According to a thermal average over PBEsol's bands (fitted to HSE06's, with spin-orbit coupling), LiMg2InTe4 [I-42m] has an electrons' conductivity mass on HSE06's bands of 0.402 mₑ.
According to AMSET without the carriers' screening of phonons (r2SCAN's bands fitted to HSE06's, with spin-orbit coupling), perovskite SrBiO$_{3}$ has a share of polar phonons in the pure crystal's scattering of electrons at 900 K of 98 %, a ratio of the best axis's peak power factor with electrons at 900 K by AMSET to the worst axis's at that doping of 1.4, a peak power factor with electrons at 900 K by AMSET along the best axis of 7.7 μW/(cm K²), a conductivity with 10¹⁹ electrons per cm³ at 900 K by AMSET of 18 S/cm and a mobility with 10¹⁹ electrons per cm³ at 900 K by AMSET of 11 cm²/(V s).
At the r2SCAN+U level, Ca1 O12 Ta4 V1 [P1, No. 1] shows a shear modulus of 77 GPa and a Young's modulus of 191 GPa.
According to r2SCAN, Bi1 Zr1 [Cmcm, No. 63] has a shear modulus of 53 GPa and a Young's modulus of 132 GPa.
According to the Boltzmann equation for a metal (on r2SCAN's electron-phonon coupling, with PBEsol's spin-orbit correction), C1 Ir1 V2 [P6$_{3}$/mmc, No. 194] has a mean free path of electrons at 300 K in r2SCAN, with any correction for spin-orbit coupling of 5.0 nm, a phonon-limited resistivity at 300 K of 22.23 μΩ cm, a resistivity at 300 K of a square wire 8 nm wide in r2SCAN, with any correction for spin-orbit coupling of 27.5 μΩ cm, a Drude lifetime of the electrons at 300 K in r2SCAN, with any correction for spin-orbit coupling of 10.9 fs, a ratio of the highest to the lowest resistivity by direction in r2SCAN, with any correction for spin-orbit coupling of 1.58 and a phonon-limited resistivity at 300 K along the best direction in r2SCAN, with any correction for spin-orbit coupling of 19.52 μΩ cm.
According to PBEsol, Al1 Ti3 [P6$_{3}$/mmc, No. 194] has a volume of 16.1 Å³ per atom. As measured, it has a volume of 16.72 Å³/atom (300 K, diffraction).
At the a photodiode's simulation (drift-diffusion from r2SCAN and HSE06, with an input set by hand) level, Hf1 Mg1 O3 [R$\bar{3}$, No. 148] (wavelength: 213, thickness: 1200, diameter: 40, bias: 3, gap: HSE06, bands: semilocal, hole mobility: 2) (remark: with an input set by hand; for evenly absorbed light, since the calculation absorbs none) shows a photodiode bandwidth of 0.83 GHz and a saturation current density of 531.4 A/cm².
According to r2SCAN, Ti2CN [Imma] has a density of 5.17 g/cm³, an energy above competing phases of 6 meV/atom, a cohesive energy of 6.94 eV/atom and a states at Fermi level of 0.30 per eV per atom.
According to r2SCAN+D4, Ge1 Se1 [Cmcm, No. 63] has a net magnetic moment of 0.00 μB per atom.
At the isotropic Eliashberg theory in PBEsol level, La4Cu [I4/m] shows a superconducting temperature by isotropic Eliashberg theory of 6.9 K.
At the r2SCAN level, Mg1 Na2 Tl1 [F$\bar{4}$3m, No. 216] shows a bulk modulus of 22 GPa.
At the Boltzmann equation in r2SCAN level, ordered Mg$_{0.2}$Zn$_{0.8}$Te [P3m1, No. 156] shows a ratio of the best direction's lattice thermal conductivity to the worst's at 300 K by the Boltzmann equation in r2SCAN of 1.54, a lattice thermal conductivity in its worst direction at 300 K by the Boltzmann equation in r2SCAN of 7.65 W/(m K), a mean width of the phonons, as a share of their frequency, at 300 K by the Boltzmann equation in r2SCAN of 0.95 % and a mean lattice thermal conductivity at 300 K by the Boltzmann equation in r2SCAN of 10.38 W/(m K).
According to r2SCAN, Al2 Cr1 Ti3 [P$\bar{3}$m1, No. 164] has a density of 4.54 g/cm³, an energy above competing phases of 56 meV/atom, a cohesive energy of 4.40 eV/atom and a states at Fermi level of 0.15 per eV per atom.
According to r2SCAN, B3 Mo1 [R$\bar{3}$m, No. 166] has a root-mean-square Fermi velocity of 5.29 10⁵ m/s, a plasma frequency along a of 2.96 eV, a plasma frequency along b of 2.96 eV and a plasma frequency along c of 3.00 eV.
At the r2SCAN+rVV10, for the best-conducting or the mean polarisation level, Hf3 Na1 S6 [C2/m, No. 12] (wavelength: 633, thickness: 10) shows an energy of the lowest plasmon for the best-conducting or the mean polarisation of 1.25 eV and a photon energy at which transitions between bands give an ε2 of 1 for the best-conducting or the mean polarisation of 2.53 eV.
According to r2SCAN, Ca1 La1 Zn10(11$\bar{2}$4) surface [P6/mmm, No. 191] has a work function of 3.86 eV.
According to HSE06, As1 Cu1 Ga2 Te2 [I$\bar{4}$m2, No. 119] has a complexity factor of the electrons in HSE06 of 0.9, an electron mass in HSE06, in the lightest direction of 0.08 mₑ, an electron mass in HSE06, in the heaviest direction of 0.09 mₑ, a least vertical distance from the electrons' band to the next, near its edge, in HSE06 of 0.61 eV, an assured complexity factor of the electrons in HSE06 of 0.9 and an assured density-of-states mass of the electrons in HSE06 of 0.08 mₑ.
According to r2SCAN, Al2 In1 N3 [Cmc2$_{1}$, No. 36] (remark: with a line 81% as strong at 440 cm⁻¹) has a strongest Raman line above 50 cm⁻¹ of 556 cm⁻¹.
At the r2SCAN, with independent particles level, Fe7Co [Im-3m] shows a film's extinction coefficient k at 248 nm of 2.69 and a film's refractive index n at 248 nm of 1.14.
According to r2SCAN+U, F6 Mn1 Zn1 [R$\bar{3}$, No. 148] has a largest atomic moment of 2.51 μB, a magnetisation of 0.37 T and a lead of parallel spins over the best other order of 1 meV per magnetic atom. Measurements on it find a saturation moment per atom of 0.359 μB (LiSbF6 type, 4.2 K, magnetization vs 1/H).
At the r2SCAN+D4 level, Cl2 Hg3 [Fdd2, No. 43] shows a volume of 29.0 Å³ per atom.
According to r2SCAN+rVV10, La2Bi4O9 [C2] has a bulk modulus of 87 GPa.
According to r2SCAN, O40 Sr4 Ta25 [P2/m, No. 10] has a density of 10.42 g/cm³, an energy above competing phases of 30 meV/atom, a cohesive energy of 7.34 eV/atom and a states at Fermi level of 0.14 per eV per atom.
At the r2SCAN+rVV10 level, Ge3 Ti2 Zr3 [P6$_{3}$/mcm, No. 193] shows a width of the hyperbolic range of photon energy of 0.00 eV, a chroma C* of 5, a lightness L* of 78, a redness a* of -3, a yellowness b* of 4 and a least plasma energy over polarisations of 2.28 eV.